{"formula": "HfGeO4", "sg": "P-4m2", "xc": "DFT-PBEsol", "lowest optical phonon frequency at Γ (imaginary shown as negative) [cm^-1]": -69.26}
{"formula": "strontium zirconium niobium oxide Sr2ZrNbO6", "sg": "P4/mmm, No. 123", "case": "at 8 gigapascals", "xc": "SevenNet-0 (machine-learned potential)", "V/N [A^3/atom]": 13.6}
{"formula": "V-Zn-Al compound VZn2Al", "sg": "P4/mmm, No. 123", "case": "-3% (100) biaxial strain", "xc": "DFT-PBE", "length of lattice vector c [angstrom]": 3.778, "ρ_calc [g cm⁻³]": 6.389, "mean nearest-neighbour distance [angstrom]": 2.642, "shortest V nearest-neighbour distance [angstrom]": 2.642, "first-shell V bond distance (max.) [angstrom]": 2.710, "out-of-plane strain normal to (100) [%]": 2.007}
{"formula": "α-CsCl", "sg": "Pm-3m, No. 221", "xc": "DFT-PBEsol", "remark": "without LO-TO splitting", "highest phonon wavenumber at q = 0 (without LO–TO splitting) [cm^-1]": 93, "experiment": "CsCl (Pm-3m): highest zone-centre phonon 101 cm⁻¹ (film, far-infrared transmission)"}
{"formula": "NaBr", "sg": "Pm-3m", "xc": "DFT-r2SCAN", "hole effective mass mh* harmonically averaged over directions [m0]": 0.995}
{"formula": "Li4Mn3O6F", "sg": "C2/m, No. 12", "xc": "PBE+U", "magnetization M [Bohr magnetons per atom]": 0.00}
{"formula": "PbHf3C2Ge2", "sg": "Cmm2, No. 35", "xc": "DFT-PBEsol", "remark": "doubtful: it includes the strain energy of another functional's geometry", "heat of formation [eV/atom]": 0.24}
{"formula": "ordered Cd0.5Zn0.5O", "sg": "P3m1, No. 156", "xc": "DFT-PBE", "V/N [A^3/atom]": 14.5}
{"formula": "tantalum tungsten telluride TaWTe4", "sg": "P-6m2, No. 187", "xc": "DFT (LDA)", "mean density of states in a window of roughly ±0.2 eV centred on EF [states/eV per atom]": 0.532}
{"formula": "strontium cadmium sulfide SrCd2S3", "sg": "Cmmm, No. 65", "xc": "DFT-r2SCAN", "mean density of states in a window of roughly ±0.2 eV centred on EF [states/eV per atom]": 0.077}
{"formula": "gallium antimonide GaSb", "sg": "P4/mmm, No. 123", "xc": "DFT-r2SCAN", "remark": "doubtful", "Fermi velocity averaged over the Fermi surface [10⁵ m/s]": 8.802}
{"formula": "413 MAX phase Ti4AlN3", "case": "-1.6% (0001) biaxial strain", "xc": "GFN1-xTB (tight binding)", "V/N [A^3/atom]": 10.1, "experiment": "unstrained Ti4AlN3 (P63/mmc): volume 11.33 Å³/atom (diffraction)"}
{"formula": "ordered Mg0.5Hg0.5Br2", "case": "atomically thin sheet", "xc": "DFT-PBEsol", "mean nearest-neighbour distance [angstrom]": 2.704, "distance between the outermost atomic planes [angstrom]": 3.128, "a-axis lattice constant [angstrom]": 3.912, "b [angstrom]": 6.831, "average nearest-neighbor distance at the 6-coordinate Hg site [angstrom]": 2.804}
{"formula": "Mn-Co-Ni compound MnCoNi6", "sg": "R-3m, No. 166", "case": "at 4 gigapascals", "xc": "DFT-PBEsol", "theoretical electronic band gap [eV]": 0.00}
{"formula": "layered perovskite Sr2MoO4", "case": "-0.8% (100) biaxial strain", "xc": "DFT-PBEsol", "length of lattice vector c [angstrom]": 12.70, "ρ_calc [g cm⁻³]": 5.854, "mean nearest-neighbour distance [angstrom]": 2.102, "shortest O nearest-neighbour distance [angstrom]": 1.922, "first-shell O bond distance (max.) [angstrom]": 2.086, "out-of-plane strain normal to (100) [%]": 0.442, "experiment": "unstrained Sr2MoO4 (K2MgF4 type, I4/mmm): a = 3.92, c = 12.84 Å"}
{"formula": "CeB6", "sg": "Pm-3m", "case": "+1% uniaxial strain along [111]", "xc": "DFT (LDA)", "magnetization M [Bohr magnetons per atom]": 0.10}